1. K2Hf2O5 (Pnna), -1.5% biaxial strain in the (001) plane: DFT-PBEsol atomic volume 15 Å3/atom
2. tetragonal Cs5Co2FeO6 (I-42d, no. 122): PBE+U magnetic moment per atom 0.1 Bohr magnetons per atom
3. tetragonal VNbO4 (I-4m2, no. 119), antiferromagnetic order between adjacent (101) planes: HSEsol magnetic moment per atom 0.0 Bohr magnetons per atom
4. orthorhombic Ga2AlSb3 (Imm2, no. 44): rSCAN hole effective mass m_h* harmonically averaged over directions 0.106 mₑ
5. MgZn3O4 (Amm2), -2.4% uniaxial strain along [010]: DFT-PBEsol min. optical phonon freq. at Γ (imag. as negative) 79.19 cm⁻¹
6. Li2Zn3Te4 (P-43m), -1.6% biaxial strain in the (111) plane: PBE0@PBE computed minimum direct energy gap 2.994 eV
7. monoclinic NaVPO5 (C2/c, no. 15), moments aligned ferromagnetically: r2SCAN+rVV10 magnetic moment per atom 0.1 Bohr magnetons per atom
8. CuPt-ordered InAs0.5Sb0.5 (R3m, no. 160), +0.75% equibiaxial strain in (10-10): DFT-PBEsol (remark: doubtful) D(E) averaged from about 0.2 eV below to about 0.2 eV above E_F 0.036 states/eV per atom
9. hexagonal InGaAlN3 (P6_3mc, no. 186): DFT (r2SCAN) isotropic aggregate V_S 3.969 km/s, elastic-constant Debye temperature T_D 569.1 K
10. monoclinic Li4LaNbN4 (P2/m, no. 10): DFT-PBEsol hole effective mass m_h* harmonically averaged over directions 0.497 mₑ
11. ZnIn6SnN8 (P3m1): DFT-PBE atomic volume 15 Å3/atom
12. tetragonal Fe6CoPt (P4/mmm, no. 123): PET-OMat-S (machine-learned potential) Voigt–Reuss–Hill shear modulus 71.77 GPa, E_VRH 188.1 GPa, elastic stiffness constant C11 281.1 GPa, elastic stiffness constant C12 68.20 GPa, elastic stiffness constant C13 143.2 GPa, elastic stiffness constant C33 217.4 GPa
13. orthorhombic ordered Zr0.5Ti0.5O2 (Cmmm, no. 65), uniaxially strained by +3% along [001]: DFT (LDA) ΔE vs. the undeformed cell 10.79 meV atom⁻¹, σ (uniaxial, tension positive) 10.20 GPa
14. hexagonal ordered Ge0.5Si0.5C (P-6m2, no. 187), +1% uniaxial deformation along [0001], cell otherwise fixed: PBE+D3(BJ) (remark: without LO-TO splitting) highest phonon wavenumber at q = 0 (without LO–TO splitting) 920 cm⁻¹
15. Pb2ScNbO6 (Pmm2): DFT-PBEsol ΔE_f -2.4 eV atom⁻¹
16. tetragonal ordered Sn0.25Si0.75 (P-4m2, no. 115), +3% equibiaxial strain in (001): GFN1-xTB (tight binding) atomic volume 25 Å3/atom
17. cubic ordered RuGe0.5Si0.5 (Fm-3m, no. 225): DFT-PBE min. optical phonon freq. at Γ (imag. as negative) 176.0 cm⁻¹
18. orthorhombic Na2CoGeO4 (Pmn2_1, no. 31), moments aligned ferromagnetically: WC atomic volume 13 Å3/atom [expt.: Na2CoGeO4 (Pc): volume 13.38 Å³/atom (diffraction)]
19. cubic YTi3N4 (Pm-3m, no. 221): DFT-PBE ΔE_f -1.5 eV atom⁻¹
20. tetragonal CoFe3 (P4/mmm, no. 123), +0.75% equibiaxial strain in (001): DFT-PBEsol magnetic moment per atom 2.3 Bohr magnetons per atom [expt.: unstrained CoFe3 (phase not stated): saturation moment per atom 2.5 μB (approximate peak value of Fe-Co alloys near this composition)]
21. NbRu2Al (Fm-3m): SevenNet-l3i5 (machine-learned potential) ΔE_f -0.7 eV atom⁻¹
22. MoReSe4, ultrathin sheet: DFT (LDA) D(E) averaged from about 0.2 eV below to about 0.2 eV above E_F 0.424 states/eV per atom
23. ilmenite CdTiO3 (R-3), +1% biaxial strain in the (0001) plane: MACE-MPA-0 (machine-learned potential) atomic volume 12 Å3/atom [expt.: unstrained CdTiO3 (R-3): volume 11.85 Å³/atom (diffraction)]
24. Ni2SiO4 (Fd-3m), spins alternating (001) planes: DFT-PBEsol computed minimum direct energy gap 0.923 eV
25. monoclinic Ta2Ti3CN4 (Cm, no. 8): PET-MAD-S 1.6 (machine-learned potential) ΔE_f -1.3 eV atom⁻¹
26. tetragonal PbSnTe2 (P4/mmm, no. 123): r2SCAN+SOC atomic volume 34 Å3/atom
27. tetragonal Pb2ZrTiO6 (P4/mmm, no. 123): DFT (r2SCAN) atomic volume 13 Å3/atom
28. trigonal Hf3Mo2CrN6 (P3m1, no. 156), uniaxially strained by -1% along [11-20]: SevenNet-l3i5 (machine-learned potential) (remark: not the ground state) atomic volume 11 Å3/atom
29. orthorhombic Nb2WMoSe8 (Pmm2, no. 25), -0.5% equibiaxial strain in (010): GFN1-xTB (tight binding) atomic volume 18 Å3/atom
30. PbGeSeTe (P4/mmm): DFT-PBEsol Voigt–Reuss–Hill shear modulus 32.01 GPa, E_VRH 79.14 GPa, elastic stiffness constant C11 87.98 GPa, elastic stiffness constant C12 52.09 GPa, elastic stiffness constant C13 5.53 GPa, elastic stiffness constant C33 148.1 GPa
31. CaCl2-type CaBr2: DFT-PBEsol static k value 8
32. monoclinic Al3B5As8 (Pm, no. 6), P = 4 GPa: rev-vdW-DF2 longest B bond length in the first coordination shell 2.148 Å, relative volume change -6.003 %